Computed values

Sr8BaLaZn2 (I4/mmm); PBEsol; enthalpy of formation 0.0 eV atom⁻¹
Sc2In2AlN5 (R-3m), P = 4.5 GPa; PET-OMat-S+D3(BJ) (machine-learned potential); lattice thermal conductivity at 300 K, averaged over x, y and z 10.99 W/mK; in-plane (⊥ c) lattice thermal conductivity at 300 K 11.91 W/mK; c-axis κ_lat at 300 K 9.145 W/mK; isotropic average of the lattice thermal conductivity tensor at 300 K in the absence of isotopic disorder 11.00 W/mK
thallium(I) orthovanadate (Tl3VO4) (Imm2), under uniaxial strain of +1.5% in the [100] direction; r2SCAN; mean atomic volume 20 Å3/atom
cubic tantalum monocarbide, under uniaxial strain of +4.5% in the [110] direction; OFR2; mean atomic volume 11 Å3/atom; vs experimental value: unstrained TaC (Fm-3m): volume = 11.04 Å³/atom (diffraction)
Mg3Hg2O5 (C2/m); PBEsol; mean atomic volume 11 Å3/atom
Zr2TiPt3GeSi2 (Imm2); r2SCAN; unit-cell parameter a 4.272 Å; cell length b 12.84 Å; unit-cell edge length c 6.059 Å; calculated density 9.434 g/cm^3; mean nearest-neighbor separation 2.568 Å; shortest Ti nearest-neighbour distance 2.548 Å
AlB2N3 (Cmc21), (001) plane strained biaxially by +1%; PET-OMat-S (machine-learned potential); ΔE vs. the undeformed cell 3.165 meV atom⁻¹; half-trace of the in-plane stress tensor (compression negative) 6.835 GPa
HfZrS3Te (Cm), biaxially strained by +1.5% in the (100) plane, cell otherwise fixed; r2SCAN+D3(BJ); lowest ω_opt(Γ) (< 0 if imaginary) 62.45 cm-1
AsP (P-3m1), P = 6 GPa; r2SCAN+D4; mean atomic volume 19 Å3/atom
Na2BaO2 (P-3m1); r2SCAN; mean atomic volume 17 Å3/atom
cubic perovskite MgTlF3, P = 2 GPa; PBEsol; lowest ω_opt(Γ) (< 0 if imaginary) 99.88 cm-1; average high-frequency dielectric constant 3.315; orientationally averaged refractive index in the long-wavelength limit 1.821; Δn (n_e − n_o) 0.000
LuSeF (Cmcm); HSE06; unit-cell parameter a 5.510 Å; cell length b 11.36 Å; unit-cell edge length c 4.020 Å; calculated density 7.204 g/cm^3; mean nearest-neighbor separation 2.420 Å; average distance between Lu and its 3 nearest neighbours 2.267 Å
BaCuIn (P-6m2); PET-MAD-S 1.6 (machine-learned potential); mean atomic volume 30 Å3/atom
CaNi3Al2 (P6/mmm); HSE06 (remark: doubtful); density of states N(E) averaged over approximately E_F ± 0.2 eV 0.236 states/eV per atom
WCuAl4 (I4/mmm); LDA; density of states N(E) averaged over approximately E_F ± 0.2 eV 0.147 states/eV per atom
Cd2MnS3 (P63mc), (11-20) plane strained biaxially by +3%; r2SCAN (remark: not the ground state); lowest ω_opt(Γ) (< 0 if imaginary) 26.38 cm-1
Ca3Zn3Bi2SbH3 (R3); r2SCAN; average high-frequency dielectric constant 11.88; orientationally averaged refractive index in the long-wavelength limit 3.447
CaAgGaAl2 (I4mm); MS2; density of states N(E) averaged over approximately E_F ± 0.2 eV 0.348 states/eV per atom
GaB2N2P (P3m1); r2SCAN+D3(BJ); mean atomic volume 11 Å3/atom
CdZn2S2Se (I-4m2); LDA; calculated lowest direct band-gap energy E_dir 1.060 eV
Zr2SnS2Se4 (P3m1), +2.4% uniaxial strain along [11-20]; MACE-MPA-0+D3(BJ) (machine-learned potential); lowest ω_opt(Γ) (< 0 if imaginary) 15.91 cm-1
LiNiP (P4/nmm); r2SCAN; c-axis resistivity–mean free path product 14.41 10⁻¹⁶ Ω m²
Cd4SSe2Te (C2/m); r2SCAN; lowest ω_opt(Γ) (< 0 if imaginary) -37.28 cm-1
BaMg2Cu (R3m), on the lattice of BaMg2Au; r2SCAN; mean nearest-neighbor separation 2.944 Å; mean distance d_avg of the 7 nearest atoms from the Cu site 2.912 Å
B2 VRu (Pm-3m), under uniaxial strain of +3% in the [111] direction; LDA; calculated band gap E_g 0.0 eV; vs experimental value: unstrained VRu (CsCl type, Pm-3m): band gap = 0 eV (a metal, no gap)
A15 Ti3Pd; r2SCAN; density of states N(E) averaged over approximately E_F ± 0.4 eV 1.244 states/eV per atom; highest zone-center phonon frequency of the computed cell 292.4 cm-1
Nb2W3Cr4 (P-3m1); PBEsol; enthalpy of formation 0.0 eV atom⁻¹
SrBr2 (Pnma); HSE06; enthalpy of formation -2.4 eV atom⁻¹; vs experimental value: SrBr2 (P4/n): formation enthalpy = -715.9 kJ/mol (298 K)
zirconium(IV) sulfide (ZrS2) (R-3m); LDA; calculated band gap E_g 0.4 eV; vs experimental value: ZrS2 (1T, P-3m1): band gap = 1.68 eV
NaSr2O6I (R-3); MN15; calculated lowest direct band-gap energy E_dir 6.801 eV
RbHgAlF6 (P312); SOGGA (remark: doubtful: it includes the strain energy of another functional's geometry); enthalpy of formation -2.7 eV atom⁻¹
cobaltite (cobalt arsenic sulfide); PBEsol; enthalpy of formation -0.6 eV atom⁻¹